At the MS2 level, B2 IrZr shows a spin moment of Ir of 0.00 μB.

According to optB86b-vdW, tetragonal IrO2 (P4_2/mnm) has a spin moment of Ir of 0.00 μB.

At the revPBE+D3 level, CsCl-type IrY shows a spin moment of Ir of 0.00 μB.

At the MS2 level, HoIr (Pm-3m) (remark: 4f moments left out) shows a spin moment of Ir of 0.00 μB.

According to optB86b-vdW, orthorhombic CaIrO3 (Cmcm) has a spin moment of Ir of 0.28 μB.

At the RPBE level, α-Li2IrO3 (C2/m) shows a spin moment of Ir of 0.00 μB. Experiment gives it an ordered moment of 0.4 μB (for Ir, 5.9 K, neutron powder diffraction).

At the r2SCAN meta-GGA level, CsCl-type IrLu shows a spin moment of Ir of 0.10 μB.

According to optB88-vdW, BaIrO3 (Pm-3m) has a spin moment of Ir of 0.00 μB.